Calculated properties

crystal; symmetry; case; method; remark; result; measured
Al9Ir2; P2_1/c; (001) surface, 13.1 Å thick film; DFT-PBE; -; N(E) within ~0.2 eV of EF 0.346 states/eV per atom; -
rock-salt indium(III) arsenide; -; -; MACE-MPA-0 (machine-learned potential); -; V/N 23.4 A^3/atom; InAs (F-43m): volume = 27.79 Å³/atom (diffraction)
AlMgSc2; Fm-3m; -; DFT-PBE; doubtful: it includes the strain energy of another functional's geometry; heat of formation -0.28 eV atom⁻¹; -
AlMnO3; P-1; -; DFT-r2SCAN; -; maximum local spin moment 3.184 Bohr magnetons; -
Cd4TeSe3; P-43m; -; DFT-PBE; -; "volumetric mass density 5.439 g/cm³; mean distance to the closest neighbouring atom 2.709 Å; lattice constant a 6.288 Å; average distance from Te to its 4 nearest neighbors 2.811 Å; average distance from Se to its 4 nearest neighbors 2.694 Å"; -
Al3N8V3; P-6; neutral Al_V, 28-atom simulation cell; DFT-PBE; doubtful: a reported test of magnetic order or of stability may not show what is said of it; N(E) within ~0.4 eV of EF 0.017 states/eV per atom; -
CdZnSeTe; R3m; (11-20) surface, 4.3 Å film; DFT-r2SCAN; -; calculated Eg (direct) 2.491 eV; -
TiCoGe; P-62m; -; DFT-PBE; -; "N(E) within ~0.4 eV of EF 0.776 states/eV per atom; degree of spin polarisation around EF 2.39 %; maximum local spin moment 0.094 Bohr magnetons"; -
K4P2Zn; R-3m; -; DFT-r2SCAN; -; "calculated largest eigenvalue gap in the neighborhood of the Fermi level 1.336 eV; calculated occupied-unoccupied gap 1.336 eV"; -
zinc orthosilicate phase II; -; neutral Zn_i, 28-atom host supercell, chemical potentials taken from the elemental phases; AM05; doubtful: it includes the strain energy of another functional's geometry; defect formation energy 3.72 eV; -
Pb4S2SeTe; P-1; neutral S_Se, 32-atom simulation cell; DFT-PBEsol; -; "average displacement of first-nearest-neighbor atoms away from the defect site -0.059 Å; largest atomic shift in the host crystal 0.069 Å"; -
ClLa5Pb3; P6_3/mcm; neutral V_Cl, 36-atom simulation cell; DFT-PBEsol; -; maximum local spin moment 0.057 Bohr magnetons; -
Ge3Si; C2/m; -; MACE-MPA-0 (machine-learned potential); -; V/N 22.5 A^3/atom; -
ScGaY2N4; Pm; -; DFT-PBEsol; -; "mean high-frequency relative permittivity 7.052; static refractive index n(0) averaged over directions 2.655"; -
Hf2S3Zr; R32; -; optB88-vdW; doubtful: it includes the strain energy of another functional's geometry; formation energy referenced to the P-6m2 phases of HfS and ZrS -8.529 meV/atom; -
C2GeSi; P31m; -; GFN1-xTB (tight binding); -; V/N 12.2 A^3/atom; -
Ge3SiSn2; Cm; -; PET-MAD-S 1.6 (machine-learned potential); -; B0 56 GPa; -
HfO6SnSr2; I4/m; -; HSE06@PBE; -; calculated band gap 5.92 eV; -
Si4TaTi2V; Pmmm; -; DFT-PBEsol; -; "lattice constant a 3.480 Å; lattice constant b 4.333 Å; c-axis lattice parameter 7.477 Å; volumetric mass density 6.481 g/cm³; mean distance to the closest neighbouring atom 2.534 Å; average distance from V to its 12 nearest neighbors 2.705 Å"; -
CaCo2P2; I4/mmm; (100) surface, 3.9 Å thick film; DFT-PBE; -; γ_surf 1.32 J m-2; -
face-centered cubic metallic rhodium; -; (111) surface, 4.4 Å thick film; DFT-r2SCAN; -; "mean distance to the closest neighbouring atom 2.624 Å; height difference between the highest and lowest nuclei in the film 2.115 Å; separation of the closest pair of atoms 2.624 Å"; -
GaSe; P-6m2; under +1% of biaxial strain in the (0001) plane; PBE+D3(BJ); -; "lattice constant a 3.817 Å; c-axis lattice parameter 15.79 Å"; unstrained GaSe (P-6m2): a = 3.755 Å
N8Pb3Si3; C2; -; DFT-r2SCAN; -; "lattice constant a 9.837 Å; lattice constant b 7.210 Å; c-axis lattice parameter 6.828 Å; conventional unit cell angle β 131.3 deg"; -
In2SeTe; -; film, in (110) orientation,, film thickness ~9 Å, {100}-oriented with respect to the parent cubic axes, Sc in place of the outermost In; DFT-PBE; -; "mean distance to the closest neighbouring atom 2.952 Å; separation of the outermost nuclei along the surface normal 6.724 Å; substituent–host NN distance in the slab 2.869 Å"; -